compound  symmetry  functional  remark  highest zone-center phonon [cm-1]  experiment
In3GaAlP5  R3m  DFT-PBEsol  without LO-TO splitting  437  -
alpha-quartz SiO₂  -  DFT-PBEsol  without LO-TO splitting  1140  highest zone-centre phonon = 1157 cm⁻¹ (1.5 K, infrared reflectivity fit)